formula	symmetry	case	observed	functional	remark	calculated direct band gap [eV]
InS	R3m	on the lattice of InSe	unstrained InS (β, orthorhombic): smallest direct gap = 2.58 eV	HSEsol	-	0.930
wurtzite AlN	P6_3mc	+1.6% uniaxial strain along [11-20]	unstrained AlN (P63mc): band gap = 6.0 eV (direct)	HSE06@PBE	-	5.414
zinc blende ZnSe	F-43m	-	band gap = 2.58 eV (sphalerite, at Γ)	LDA (VWN)	-	1.259
SnTiSr2O6	I4/m	+3% uniaxial strain along [001]	-	PBE	-	2.764
Cs2SeBr6	Fm-3m	-	-	HSE06@PBE	-	3.147
perovskite-type NbRbO3	Amm2	-	-	LDA	-	2.935
Cu2FCl	P4/mmm	at 4 GPa	-	r2SCAN	-	1.589
AlGaLa2S6	C2/m	-	-	SCAN	-	1.057
rock salt MgS	-	-1.5% uniaxial strain along [001]	-	HSEsol	-	4.897
wurtzite HgTe	-	-	HgTe (F-43m): band gap = 0 eV (a semimetal, at an unstated temperature)	LDA	doubtful: the gap is so narrow that the bands may be crossed or inverted	0.032
S	P3_221	-	-	GW (G₀W₀@LDA)	-	4.417
La3Si2N3O4	Immm	+2.25% biaxial strain in the (001) plane	-	PBE	-	1.696
Hf3ZrS4Se4	P3m1	-	-	GW (G₀W₀@PBE)	-	1.298
Ge4SSeTe2	-	2D form	-	LDA	-	0.506
Mg3ZnO4	R-3m	+0.5% uniaxial strain along [11-20]	-	r2SCANh	-	4.756
B2CSe	P3m1	-	-	HSE06@PBE	-	4.297